First-principles data

- hafnium zirconium chloride HfZrCl₈ in P2, #3: PBE+D3(BJ) (remark: doubtful) hole mass (harmonic mean over directions) 2.027 m_e
- fluorite CdF2 in Fm-3m: GLLB-SC calculated smallest direct gap 6.746 eV; vs experimental value: smallest direct gap = 8.7 eV